Simulation summary

| formula | space group | case | functional | remark | volume [Å^3/atom] | lab value |
|---|---|---|---|---|---|---|
| Hg4SSeTe2 | Pm, monoclinic | - | MACE-MPA-0 (machine-learned potential) | - | 33.1 | - |
| SiO2 | I4/mcm | - | PBE+D3(BJ) | - | 12.8 | SiO2 (P3221): volume 13.03 Å³/atom (diffraction) |
| TiNiSi2 | Pmn21 | - | MACE-MPA-0 (machine-learned potential) | - | 12.9 | - |
| TiMo | Pm-3m, cubic | - | PET-MAD-S 1.6 (machine-learned potential) | - | 15.8 | - |
| Sc3TiN4 | Pm-3m | - | GGA-PBEsol | - | 10.6 | - |
| zinc-blende SiGe | - | under biaxial strain of +0.8% in the (001) plane | Tersoff (force field) | - | 21.5 | - |
| GeO2 | Pa-3, cubic | P = 12 GPa | rigid-ion Morse (force field) | - | 8.6 | GeO2 (P42/mnm) at ambient pressure: volume 9.22 Å³/atom (diffraction) |
| CSi7 | Cm, monoclinic | under biaxial strain of -1.5% in the (001) plane | GFN1-xTB (tight binding) | - | 18.5 | - |
| FeIrMn2 | Fm-3m | - | SevenNet-l3i5 (machine-learned potential) | - | 12.7 | - |
| Sn6PAs3 | R-3m | - | r²SCAN | - | 30.1 | - |
| In2Ga2SSe3 | R3m, rhombohedral | under biaxial strain of +0.8% in the (0001) plane | PBE+D3(BJ) | - | 26.2 | - |
| NbMoN2 | P-6m2, hexagonal | P = 7.5 GPa | GGA-PBEsol | - | 10.1 | - |
| ThAu | Cmcm, orthorhombic | under biaxial strain of +1.5% in the (001) plane | MACE-MPA-0 (machine-learned potential) | - | 26.7 | - |
| In4Te5S | Cm, monoclinic | - | GGA-PBEsol | - | 33.9 | - |
| YScAlN3 | Imm2, orthorhombic | - | GGA-PBEsol | - | 11.4 | - |
| YScIn2N4 | Pm, monoclinic | under biaxial strain of +3% in the (001) plane | GGA-PBEsol | - | 13.2 | - |
| rock-salt ZrN | Fm-3m | - | revTPSS | - | 12.0 | volume 11.99 Å³/atom (diffraction) |
| wurtzite AlP | P63mc, hexagonal | - | GFN1-xTB (tight binding) | - | 21.5 | - |
| Ba2FeNbO6 | P4/mmm, tetragonal | under biaxial strain of +0.75% in the (001) plane | GGA-PBEsol | - | 13.3 | - |
| Sc2GaN3 | P-3m1, trigonal | under biaxial strain of +1.2% in the (0001) plane | r²SCAN | - | 10.9 | - |
| ZrTiC2 | R-3m, rhombohedral | - | PET-OMAD-S (machine-learned potential) | - | 11.3 | - |
| Cd3MgZn2O6 | P31m, trigonal | -1% [11-20] uniaxial strain | GGA-PBEsol | - | 13.8 | - |
| Ca3Ag3AsP2 | P3, trigonal | - | GGA-PBEsol | - | 19.6 | - |
| MnS2 | Pnma | -0.8% biaxial strain in the (001) plane | PET-OMat-S (machine-learned potential) | doubtful: it relaxed to a cell whose proportions differ from the given one's by over 8% | 17.3 | unstrained MnS2 (Pa-3): volume 18.76 Å³/atom (diffraction) |
| cubic TiC | - | - | MEAM (force field) | - | 10.8 | volume 10.13 Å³/atom (diffraction) |
| GaAlSb2 | Cm, monoclinic | under biaxial strain of -2% in the (001) plane | GGA-PBE | - | 23.3 | - |
| InAuSb2 | P3m1, trigonal | - | r²SCAN | doubtful | 31.7 | - |
| GeSi5 | I-4m2, tetragonal | - | GFN1-xTB (tight binding) | - | 22.3 | - |
| Ba5FeAl8 | C2/m, monoclinic | - | GGA-PBE | - | 27.4 | - |
| PtNiAl2 | P21, monoclinic | under biaxial strain of +1.6% in the (010) plane | GGA-PBEsol | - | 13.6 | - |
| ScInN2 | R-3m | +1% biaxial strain in the (0001) plane | PET-OMAD-S+D3(BJ) (machine-learned potential) | - | 11.7 | - |
| LiNbO3-type ZnSnO3 | R3c | - | SevenNet-l3i5 (machine-learned potential) | - | 11.7 | - |